{"formula": "Pd2CoNiTi2Si2", "sg": "Pm, monoclinic", "xc": "LAK", "calculated bandgap [eV]": 0.00}
{"formula": "ordered Cd0.5Zn0.5SnO3", "sg": "R3, rhombohedral", "case": "R3-type order, 54% pairs of dissimilar atoms", "xc": "r2SCAN+rVV10", "average electron effective mass [mₑ]": 0.21}
{"formula": "CdI2-type MgBr2", "sg": "P-3m1", "case": "+1% biaxial strain in the (0001) plane", "xc": "PET-OMat-S+D3(BJ) (machine-learned potential)", "strain energy [meV atom⁻¹]": 1.313, "mean in-plane normal stress in the tension-positive convention [GPa]": 0.767}
{"formula": "GaAl2N3", "sg": "P3m1, trigonal", "case": "biaxially strained by -0.5% in the (0001) plane", "xc": "GGA-PBEsol", "average electron effective mass [mₑ]": 0.28}
{"formula": "HfNbO4", "sg": "P2_1, monoclinic", "xc": "GGA-PBEsol", "V/N [A^3/atom]": 10.6}
{"formula": "LaAlO3", "sg": "Imma, orthorhombic", "case": "+2% [001] uniaxial strain", "xc": "GGA-PBEsol", "V/N [A^3/atom]": 10.9, "measured": "unstrained LaAlO3 (Pm-3m): volume 11.11 Å³/atom (diffraction)"}
{"formula": "Co3Ni4Cu3", "sg": "P3m1, trigonal", "case": "biaxially strained by +1% in the (0001) plane", "xc": "GGA-PBEsol", "net spin moment [μB/atom]": 0.70}
{"formula": "PdPBr", "sg": "P2_12_12_1, orthorhombic", "case": "biaxially strained by -1.5% in the (100) plane", "xc": "GGA-PBE", "lattice parameter along the a axis [Å]": 5.828, "length of lattice vector b [Å]": 6.628, "c lattice constant [Å]": 6.648, "theoretical density [g cm⁻³]": 5.621, "avg. NN distance rNN [Å]": 2.329, "shortest Pd nearest-neighbour distance [Å]": 2.319}
{"formula": "CrFeAlSb", "sg": "P2_1, monoclinic", "xc": "r²SCAN", "maximum spin magnetic moment on a single atom [μ_B]": 2.589}
{"formula": "ordered Si0.5Ge0.25Sn0.25", "sg": "P-4m2, tetragonal", "case": "(001) biaxial strain, ε∥ = +1.5%, ε⊥ = 0", "xc": "HSE06", "calculated minimum direct band gap [eV]": 0.666}
{"formula": "BSb", "case": "2D sheet, under an in-plane biaxial strain of -1%", "xc": "GGA-PBEsol", "E_vac − E_VBM [eV]": 4.51}
{"formula": "Sc2GaN3", "sg": "P-3m1, trigonal", "xc": "PET-MAD-S 1.6 (machine-learned potential)", "heat of formation [eV/atom]": -1.54}
{"formula": "RuCoSi4", "sg": "P4/mmm, tetragonal", "xc": "GGA-PBE", "near-Fermi-level density of states (DOS, window half-width ≈ 0.2 eV) [states/eV per atom]": 0.440}
{"formula": "PbCuO2", "sg": "P4mm, tetragonal", "xc": "LDA", "heat of formation [eV/atom]": -0.90}
{"formula": "Sc2AlBiO6", "sg": "R3, rhombohedral", "case": "(0001) biaxial strain, ε∥ = +2%, ε⊥ = 0", "xc": "HSEsol", "calculated minimum direct band gap [eV]": 3.851}
{"formula": "FeNi", "sg": "R-3m, rhombohedral", "xc": "PW91", "net spin moment [μB/atom]": 1.66, "measured": "Fe0.5Ni0.5 (alloy, Fm-3m): saturation moment per atom 1.56 μB (single crystal, 300 K, disordered, volume magnetization)"}